Within vdW-DF-cx, hexagonal molybdenum phosphide (-3% (10-10) biaxial strain, out-of-plane dimension fixed) (remark: without LO-TO splitting) is found to have a maximum zone-center phonon frequency (no LO-TO splitting) of 461 cm⁻¹. As measured, unstrained MoP (P-6m2) has a highest zone-centre phonon of 409 cm⁻¹ (single crystal, Raman at room temperature).

zinc-blende aluminum arsenide (F-43m, No. 216) was studied in r2SCAN+D3(BJ), where its theoretical band-gap energy equals 1.82 eV. When AlAs (F-43m) is measured, the band gap is 2.17 eV (300 K).